| Crystal | Symmetry | Theory | Result | experiment |
|---|---|---|---|---|
| CaReN3 | Cc | DFT (r2SCAN) | formation energy from the elements -0.55 eV per atom | - |
| Mn3Sb2Te | Cmcm | DFT (r2SCAN) | computed band gap 0.00 eV | - |
| AsCTa2V | Cmcm | DFT-PBE | atomic volume 14.0 Å^3/atom | - |
| GaInMgTe4 | I-4 | DFT (r2SCAN) | formation energy from the elements -0.61 eV per atom | - |
| GdMgPt | P-62m | DFT (r2SCAN) | net magnetic moment μ 2.52 μ_B/atom | net moment 2.41 μB/atom |
| HfNiSi | P-62m | DFT (r2SCAN) | formation energy from the elements -0.84 eV per atom | - |
| CrCs2MnO4 | I-4 | PBE0 | E_g^PBE0 4.28 eV | - |
| I6LiZr3 | P-1 | r2SCAN+D3 | mass density 5.46 g/cm³; energy relative to the most stable decomposition products 48 meV per atom | - |